DFT results

crystal	symmetry	system	lab value	functional	remark	result
VAgAl2(110)	P4/mmm	t_film = 3.9 Å	-	PBEsol+DMFT	-	maximum long-time d-shell magnetic moment in the paramagnetic phase 0.732 Bohr magnetons; largest instantaneous d-shell moment m_inst 2.090 Bohr magnetons; quasiparticle mass renormalization 1.581
Mg3Sc4Hf	P4/mmm	neutral vacant scandium site (Va_Sc) (next to 8 Mg and 4 Sc), 32 atoms/cell	-	r²SCAN	-	N(E) within ~0.4 eV of EF 1.023 states/eV per atom
AlSn4	Ccce	-	-	SevenNet-0 (machine-learned potential)	doubtful: it relaxed to a cell whose proportions differ from the given one's by over 8%	volume per atom 27.2 Å3/atom
Rb2SeF4Br2	I4/mmm	neutral vacant bromine site (Va_Br), 36-atom supercell, elemental reference states	-	r2SCAN+D3(BJ)-ATM	-	formation energy E_f 1.67 eV
Ba2AgZn3Sn4	P-4m2	neutral Sn vacancy (site 3 of 3), 30-atom cell, from the pure elements	-	PET-OMAD-S (machine-learned potential)	-	formation energy E_f 1.73 eV
Y6MoO12	R-3	yttrium-site hafnium (Hf_Y), on 1 of 12 sublattice sites	-	r2SCAN+D3(BJ)	-	computed energy of the lowest unoccupied state relative to the highest occupied state 0.536 eV
Ru5Rh4Pt	Pm	-	-	r²SCAN	-	lattice parameter a 2.707 angstrom; unit-cell edge length b 4.303 angstrom; lattice parameter c 11.90 angstrom
MgHN(110)	Ama2	t_film = 3.5 Å	-	mBEEF	-	surface formation energy 0.90 J/m^2
FeRuZn6	Cmcm	-	-	r²SCAN	not the ground state	volume per atom 13.3 Å3/atom
LaRu2GeN	Cmcm	neutral vacant germanium site (Va_Ge), 30 atoms/cell	-	PBEsol	-	N(E) within ~0.4 eV of EF 0.628 states/eV per atom
Al5GaNP3As2	Pm	-	-	r²SCAN	-	me* 0.23 m0
MnAu4Ag	P4/mmm	(101) surface, 12.5 Å film	-	vdW-DF-C09	not the ground state	workfunction 4.62 eV
Mg8ScPt6(11-20)	R-3	t_film = 7.7 Å	-	HSE06	-	workfunction 3.91 eV
Ti23PbAu8	I-4m2	-	-	HSE12s	-	N(E) within ~0.4 eV of EF 0.703 states/eV per atom
Ti3MoGa2	Cmmm	(100) surface, 4.3 Å film	-	SG4	-	N(E) within ~0.2 eV of EF 1.306 states/eV per atom
Ca4Cu3Al	Pmm2	neutral vacant calcium site (Va_Ca) (next to 7 Cu), 32 atoms/cell	-	HLE17	-	N(E) within ~0.4 eV of EF 0.689 states/eV per atom
Hg3Zn5S4Se4	Pm	neutral mercury on the zinc site (Hg_Zn) (site 4 of 5), 32-atom supercell, elemental reference states	-	PBEsol	-	formation energy E_f 1.13 eV
Li2PtO3	C2/m	(010) surface, 9.0 Å film	-	r²SCAN	-	workfunction 5.30 eV
PbSi7C2	Cm	-	-	LDA	-	N(E) within ~0.4 eV of EF 0.092 states/eV per atom
MnFe2Si	Fm-3m	Re substituting for Mn, 1 in 8	-	PBEsol	-	energy of substitution 1.09 eV
Ni2AuAgSn4	C2/m	(010) surface, 8.2 Å film	-	BEEF-vdW	-	workfunction 4.68 eV
chalcopyrite CuInTe2	-	indium-site lead (Pb_In), on 1 of 8 sublattice sites	-	optB88-vdW	doubtful: it includes the strain energy of another functional's geometry	energy of substitution 0.69 eV
CsCuSe(100)	Cmcm	t_film = 5.4 Å	-	mBEEF	-	IP 2.31 eV
Sc6C2Bi3(101)	I4/mmm	t_film = 8.7 Å	-	PBEsol	-	N(E) within ~0.2 eV of EF 0.606 states/eV per atom
Ga2AlBAs4	P-42m	-	-	r²SCAN	-	lattice parameter a 5.470 angstrom; lattice parameter c 5.430 angstrom
Ge15Si	P1	neutral Ge vacancy (site 11 of 15), 32-atom cell, Ge-rich	-	PET-MAD-S 1.6 (machine-learned potential)	-	formation energy E_f 2.54 eV
RhNi4(100)	I4/m	t_film = 8.4 Å	-	PET-OMat-S (machine-learned potential)	-	surface formation energy 2.43 J/m^2
PbSiO3	Pm-3m	-	PbSiO3 (P2/c): bulk modulus 52 GPa (synchrotron X-ray diffraction in a diamond anvil cell with helium)	vdW-DF3-opt2	-	B0 211 GPa
Ag3Hg2In3Te2Se6	P1	-	-	HSE06	-	mh* (harmonic average over directions) 0.168 m0; formation energy referenced to the P-4 phases of Ag3Hg2In3Te8 and Ag3Hg2In3Se8 8.808 meV/atom
RhPd4Zn5	P4/mmm	-	-	HSE06	-	N(E) within ~0.2 eV of EF 0.217 states/eV per atom
ZrRuRhGa(110)	F-43m	t_film = 8.8 Å	-	PBEsol	-	N(E) within ~0.2 eV of EF 0.473 states/eV per atom
orthorhombic CuGeO3	-	germanium-site selenium (Se_Ge), 25% Se doping	-	r2SCAN+rVV10	not the ground state	unit-cell edge length b 2.988 angstrom; lattice parameter c 4.881 angstrom; average of the 4 shortest interatomic distances from the doping site 1.940 angstrom; change in cell volume per atom 1.941 %